ε-InSe (P-6m2, hexagonal), nanosheet, N = 3 layers by r2SCAN+rVV10 -> electron affinity (EA) 4.61 eV; vs experiment: InSe (layered, R3m): electron affinity 4.45 eV (few layers)